{"formula": "Mg₂P₃Sb", "sg": "Cmc2₁, orthorhombic", "xc": "HSE06 hybrid DFT", "calculated electronic band gap [eV]": 1.62}
{"formula": "FeInMnV", "sg": "F4̄3m, cubic", "xc": "MS-PBEl", "remark": "doubtful", "ΔE_f [eV/atom]": -0.01}
{"formula": "Al2SSe2", "sg": "I41md", "xc": "HSE06 hybrid DFT", "m_e* [m_0]": 0.41}
{"formula": "C₆H₁₁AuCl₂S₃", "sg": "P2₁2₁2₁, orthorhombic", "case": "+2% [001] uniaxial strain", "xc": "optB88-vdW", "m_e* [m_0]": 1.85}
{"formula": "AuCuNiSr", "sg": "Pm, monoclinic", "case": "ε_biax = -0.5% in the (100) plane", "xc": "HSE06 hybrid DFT", "calculated electronic band gap [eV]": 0.00}
{"formula": "Al₂Lu₄PdPt", "sg": "Pmm2, orthorhombic", "xc": "r2SCAN meta-GGA", "density of states within about 0.2 eV of the Fermi energy [states/eV per atom]": 0.783}
{"formula": "As₄Nb₃Te₄V", "sg": "C2, monoclinic", "case": "at 2 GPa", "xc": "PBEsol+DMFT", "calculated electronic band gap [eV]": 0.00}
{"formula": "TaAu3", "sg": "P-6m2", "xc": "r2SCAN meta-GGA", "B_0 [GPa]": 160}
{"formula": "I₆Rb₂Se", "sg": "Fm3̄m, cubic", "xc": "DFT (PBEsol)", "shear modulus (VRH average) [GPa]": 5.99, "VRH-averaged elastic modulus E [GPa]": 15.66, "elastic stiffness constant C11 [GPa]": 18.46, "elastic stiffness constant C12 [GPa]": 11.08, "elastic stiffness constant C44 [GPa]": 8.29}
{"formula": "Al6C3N2", "sg": "R-3m", "case": "+1% uniaxial strain along [1-100]", "xc": "r2SCAN meta-GGA", "average volume per atom [Å³/atom]": 11.2, "experimental value": "unstrained Al6C3N2 (R-3m): volume 11.08 Å³/atom (diffraction)"}
{"formula": "Ag4Cd2SnGeS8", "sg": "Pm", "case": "at 1.5 GPa", "xc": "HSE06 hybrid DFT", "calculated electronic band gap [eV]": 1.65}
{"formula": "C₅H₁₀N₁₀O₂", "sg": "P1̄, triclinic", "case": "at 0.5 GPa", "xc": "HSE06+D3", "calculated electronic band gap [eV]": 4.65}